ordered Ga₀.₅Al₀.₅Sb [R3m] / r2SCAN+rVV10 and r2SCAN / mean electronic permittivity 12.50
La3CrN5 [I4/mcm] / r2SCAN meta-GGA / mean electronic permittivity 9.45
NaSmTe2 [R-3m] / r2SCAN meta-GGA / mean electronic permittivity 6.80 / mean static permittivity 14.9 / mean polar phonon 21 meV / mean phonon 13 meV
Cu₂HgI₄ [P4̄2m] / r2SCAN+rVV10 and r2SCAN / mean electronic permittivity 6.58
SeTe₂ [P6₃mc] / r2SCAN+rVV10 and r2SCAN / mean electronic permittivity 26.89
chalcopyrite MgSiAs2 [I-42d] / r2SCAN meta-GGA / mean electronic permittivity 8.71
monoclinic BaBiO₃ [C2/m] / r2SCAN meta-GGA / mean electronic permittivity 8.43 [experiment: electronic permittivity = 5 (fit of reflectivity spectra)]
As₃Cd₂Ge₂P [C2] / r2SCAN+rVV10 and r2SCAN / mean electronic permittivity 13.23
α-GeTe [R3m] / r2SCAN+rVV10 and r2SCAN / mean electronic permittivity 37.41 [experiment: electronic permittivity = 36 (295 K)]
Ag4SiS4 [C2] / r2SCAN meta-GGA / mean electronic permittivity 7.36
AgInSSe [I2₁2₁2₁] / r2SCAN+rVV10 and r2SCAN / mean electronic permittivity 7.38
Ba₂Bi₂Zn [Ibam] / r2SCAN+rVV10 and r2SCAN / mean electronic permittivity 12.06
O₇Sc₃V [C222₁] / r2SCAN meta-GGA / mean electronic permittivity 5.80
Ca3V2O8 [C2/m] / r2SCAN meta-GGA / mean electronic permittivity 3.69
chalcopyrite In₀.₅Ga₀.₅As / r2SCAN+rVV10 and r2SCAN / mean electronic permittivity 12.25
SrAl12O19 [P63/mmc] / r2SCAN meta-GGA / mean electronic permittivity 3.09
GaIr₂Nb₂Sb [I4̄2d] / r2SCAN meta-GGA / mean electronic permittivity 19.80
Mg₂Sb₂Zn [P3m1] / r2SCAN meta-GGA / mean electronic permittivity 14.53
BiO₉V₃ [C222₁] / r2SCAN meta-GGA / mean electronic permittivity 4.41
ordered GeSe₀.₇₅S₀.₂₅ [Pmn2₁] / r2SCAN meta-GGA / mean electronic permittivity 20.98
CaSc₂Se₄ [P2/m] / r2SCAN meta-GGA / mean electronic permittivity 6.90 / mean static permittivity 15.9 / mean polar phonon 35 meV / mean phonon 20 meV
Cd2Sn2AsP3 [C2] / r2SCAN+rVV10 and r2SCAN / mean electronic permittivity 11.35
BiSbTe3 [R3m] / r2SCAN+rVV10 and r2SCAN / mean electronic permittivity 29.45
LiO₆Sr₃Ta [R3̄c] / r2SCAN meta-GGA / mean electronic permittivity 3.70 / mean static permittivity 19.6 / mean polar phonon 64 meV / mean phonon 35 meV
RbSbB2O6 [Pmn21] / r2SCAN meta-GGA / mean electronic permittivity 2.78
AsCdPSn [Cc] / r2SCAN+rVV10 and r2SCAN / mean electronic permittivity 12.30
ordered GeTe₀.₂₅Se₀.₇₅ [Pmn2₁] / r2SCAN+rVV10 and r2SCAN / mean electronic permittivity 29.97
SSeW [P3̄m1] / r2SCAN meta-GGA / mean electronic permittivity 11.20 / mean static permittivity 11.3 / mean polar phonon 29 meV / mean phonon 29 meV
In2Te5(I) [Cc] / r2SCAN+rVV10 and r2SCAN / mean electronic permittivity 11.93
B₂BaGa₂O₇ [R32] / r2SCAN meta-GGA / mean electronic permittivity 2.56
half-Heusler BiNdPd / r2SCAN+rVV10 and r2SCAN / mean electronic permittivity 19.95
half-Heusler AuScSn [F4̄3m] / r2SCAN meta-GGA / mean electronic permittivity 18.21